According to LDA (VWN), β-tin Si [I41/amd] (remark: doubtful: it includes the strain energy of another functional's geometry) has an E − E(Cmcm) of 110.6 meV per atom.
According to PBE, Fe5Ni3 [Cmmm] (remark: doubtful) has a DOS within ~0.2 eV of EF of 1.085 states/eV per atom, a spin polarization P close to the Fermi level of 27.59 % and a largest local spin magnetic moment μ_spin of 2.059 μ_B.
At the LDA level, AuBiCl4 [Cmmm] (remark: doubtful) shows a hole eff. mass (directional harmonic avg.) of 1.468 m0.
According to EAM (force field), Ti2Mo3Ni [P3m1] has an average volume per atom of 16 Å³/atom.
At the optB88-vdW level, SnPtS4 [C2/m] (ε_biax = +3% in the (001) plane) shows an average volume per atom of 23 Å³/atom.
According to WC, PbCaRu2O6 [I-42m] has a magnetic moment per atom of 0.3 μ_B/atom.
At the PBEsol level, Ta4RuN5 [P-6m2] shows a formation energy of -0.9 eV/atom.
At the PBEsol level, HfTaN2 [P-6m2] shows a DOS within ~0.2 eV of EF of 0.455 states/eV per atom and a Fermi velocity averaged over the Fermi surface of 3.631 10⁵ m/s.
According to PET-OMAD-S (machine-learned potential), bromargyrite (silver bromide) (initial space group P21/m) has an average volume per atom of 23 Å³/atom. Experimentally, it has a volume of 24.07 Å³/atom (diffraction).
According to PET-OMat-S (machine-learned potential), HfZr2SiO8 [P-42m] (at 7.5 GPa) has an average volume per atom of 10 Å³/atom.
At the LDA level, silica (SiO2) [Cc] (uniaxial [100] strain of -3%) shows a computed lowest direct band-gap energy E_dir of 5.451 eV. When unstrained SiO2 (P42/mnm) is measured, the optical gap is 8.75 eV (single crystal, 290 K, optical absorption threshold).
According to r2SCAN, TiRuIrAl [P4mm] has a frequency of the lowest Γ-point optical mode (negative values denote imaginary frequencies) of 143.6 cm⁻¹.
At the LDA+U level, AgCrSSe [R3m] (uniaxial [0001] strain of +1.5%) shows a magnetic moment per atom of 0.8 μ_B/atom.
At the r2SCAN level, GaAlAsSb [P3m1] shows a formation energy of -0.3 eV/atom.
According to PBE, ordered Rb0.5K0.5Cl [P4/mmm] (uniaxial [100] strain of +1%) has a frequency of the lowest Γ-point optical mode (negative values denote imaginary frequencies) of 49.07 cm⁻¹, an ε∞ (isotropic average) of 2.274 and a directionally averaged long-wavelength refractive index of 1.508.
At the PBE level, ordered NiSe0.5Te0.5 [P-3m1] (in the Cr2SeTe lattice) (remark: doubtful) shows a DOS within ~0.2 eV of EF of 1.030 states/eV per atom and a spin polarization P close to the Fermi level of 2.15 %.
At the r2SCAN level, sarcopside-type Ni3P2O8 shows a magnetic moment per atom of 0.0 μ_B/atom.
At the GFN1-xTB (tight binding) level, NbWMo2S8 [Pmm2] (uniaxial [100] strain of -1%) shows an average volume per atom of 17 Å³/atom.
At the PBE level, Rb2NaFeF6 elpasolite shows an average volume per atom of 16 Å³/atom. In experiments on Rb2NaFeF6 (Fm-3m), the volume is 15.15 Å³/atom (293 K, diffraction).
According to r2SCAN, LiCuB2C2 [P-3m1] has a formation energy of -0.1 eV/atom.
According to PBEsol, Pb2HfTiO6 [R3m] (ε_biax = +1% in the (11-20) plane) has an average volume per atom of 13 Å³/atom.
At the optB88-vdW level, PtIrCu2 [R3m] shows a DOS within ~0.2 eV of EF of 0.990 states/eV per atom and a Fermi velocity averaged over the Fermi surface of 3.363 10⁵ m/s.
At the PBEsol+D3 level, zinc metastannate (ZnSnO3) [R32] (ε_biax = +1% in the (0001) plane) shows an average volume per atom of 12 Å³/atom.
At the HSE06@PBE level, ordered In0.5Al0.5P [P3m1] (ε_biax = +1% in the (0001) plane) shows a computed electronic band gap of 1.9 eV. In the lab, In0.5Al0.5P (zincblende random alloy, F-43m) shows a smallest direct gap of 2.6 eV (film, low-temperature optical absorption).
According to MACE-MPA-0 (machine-learned potential), In3P2As [P3m1] has an average volume per atom of 28 Å³/atom.
According to PBE, Au9Ag2NiIn3 [P3m1] has an average volume per atom of 21 Å³/atom.
According to AM05, zirconium nitride (ZrN) [P63/mmc] (uniaxial [0001] strain of +0.5%) (remark: doubtful) has a Fermi velocity averaged over the Fermi surface of 4.755 10⁵ m/s.
At the PBEsol level, CdZnTe2 [P3m1] (+1.5% biaxial strain in the (0001) plane) shows a frequency of the lowest Γ-point optical mode (negative values denote imaginary frequencies) of 33.22 cm⁻¹.
At the PBEsol level, ordered Si0.5Ge0.25Sn0.25 [P-4m2] (ε_biax = +1% in the (001) plane) shows an εzz (z normal to the (001) plane) of -0.832 %.
At the BLYP+D3 level, WZ indium phosphide shows a frequency of the lowest Γ-point optical mode (negative values denote imaginary frequencies) of 47.24 cm⁻¹.
According to PBE, YIn2N3 [Immm] (+1.6% equibiaxial strain in (001), other strain components zero) has a mean nearest-neighbour distance of 2.366 Å, a smallest first-neighbour distance of nitrogen of 2.348 Å and a maximum first-shell bond length around nitrogen of 2.463 Å.
According to rVV10, PbGeSe2 [P-6m2] has an average volume per atom of 34 Å³/atom.